First-principles data

carbon disulphide [Pnma]
functional: B3LYP
calculated smallest direct gap: 4.651 eV

enargite-type copper selenophosphate, -3% biaxial strain in the (001) plane, other dimensions held
functional: HSE06
calculated smallest direct gap: 1.365 eV
experiment: Cu3PSe4 (Pmn21): optical gap = 1.4 eV (at room temperature, by diffuse reflectance, on a powder)

Rb2Na2Ag2SbP [Pm]
functional: HSE06
calculated smallest direct gap: 1.718 eV
median energy of the optical transitions: 3.583 eV

Zn3MgCsAs3 [Pmm2], on the lattice of CsCdZn3As3
functional: HSE06
calculated smallest direct gap: 0.954 eV
median energy of the optical transitions: 4.406 eV

Ca2CdPBi [Cmc2_1], -2.25% uniaxial strain along [100], other dimensions held
functional: r²SCANh
calculated smallest direct gap: 0.888 eV

C8H12N4 [P-1]
functional: HSE06+D3
calculated smallest direct gap: 4.921 eV

LaLi2KI6 [R3]
functional: sX-LDA
calculated smallest direct gap: 3.964 eV

Ga3AlTe3Se [Cm], -1% biaxial strain in the (001) plane
functional: SOGGA11
calculated smallest direct gap: 1.395 eV

C6H14N4O4S2 [P-1]
functional: evGW0@r²SCAN
calculated smallest direct gap: 6.223 eV

TiSnPtSe6 [P312], at 6 GPa
functional: B3LYP
calculated smallest direct gap: 0.560 eV

BiCd2AcO6 [R3], -3.6% biaxial strain in the (0001) plane
functional: r2SCAN
calculated smallest direct gap: 1.340 eV

tin carbide [R3m]
functional: r2SCAN
calculated smallest direct gap: 1.037 eV

HfLi2K2S4 [C2/m]
functional: AM05
calculated smallest direct gap: 1.468 eV

Lu2Pb2O5 [P4/mmm]
functional: HISS+SOC
calculated smallest direct gap: 1.318 eV
hole mass (harmonic mean over directions): 0.669 m_e

La2CI2 [P-3m1]
functional: vdW-DF-cx
calculated smallest direct gap: 0.251 eV

InBr [Pm-3m]
functional: evGW@r²SCAN
calculated smallest direct gap: 2.452 eV
experiment: InBr (Cmcm): smallest direct gap = 2.33 eV (2 K, polarised reflection)